Simulation summary

compound & symmetry & method & volume per atom [Å³ per atom] & experiment \\
\hline
PrW4Si2 & Cmmm & DFT-r2SCAN & 18.6 & - \\
Dy2PCl2 & P-3m1 & DFT-r2SCAN & 25.5 & - \\
KNa4(CN2)2(N3) & C2/m & DFT-r2SCAN & 13.4 & - \\
Sc2Si3 & P6/mmm & DFT-r2SCAN & 17.8 & - \\
Al2WO6 & P42/mnm & r2SCAN+U & 9.6 & - \\
SbOCl2 & Fddd & HSE06+D3 & 22.2 & - \\
Tm6BiO12 & R-3 & DFT-r2SCAN & 13.2 & - \\
alpha-NaAlO2 & R-3m & DFT-r2SCAN & 9.3 & - \\
tetragonal silver iodide & - & r2SCAN+rVV10 & 31.1 & AgI (P6mm): volume = 34.45 Å³/atom (diffraction) \\
β-gallium(III) selenide & - & r2SCANh & 25.1 & volume = 24.56 Å³/atom (diffraction) \\
RbSr10PbSb9 & Iba2 & r2SCAN+rVV10 & 34.5 & - \\
PbFCl-type neodymium oxychloride & - & PBE0 & 18.6 & volume = 18.25 Å³/atom (diffraction) \\
Y2FeCo3Si4 & C222 & DFT-r2SCAN & 14.5 & - \\
CaAg11Al & C2/m & DFT-r2SCAN & 18.7 & - \\
BaZnSnWO6 & R3m & DFT-r2SCAN & 13.7 & - \\
GdNb3O6 & P6322 & DFT-r2SCAN & 13.0 & - \\
Zn4SnS6 & C222 & DFT-r2SCAN & 21.4 & - \\
NH4In4IBr4 & P-4 & r2SCAN+rVV10 & 23.0 & - \\
Cd2Ga4GeAs4Se4 & I-4m2 & r2SCAN+rVV10 & 24.6 & - \\
RuSi & P-6m2 & DFT-r2SCAN & 14.1 & - \\
V3B2 & P4/mbm & DFT-r2SCAN & 9.8 & volume = 10.02 Å³/atom (diffraction) \\
KVWO6 & P212121 & DFT-r2SCAN & 14.8 & - \\
LuSnSe & P4/nmm & rev-vdW-DF2 & 24.1 & - \\
ScHfIrPtSb2 & R3m & r2SCAN+rVV10 & 20.9 & - \\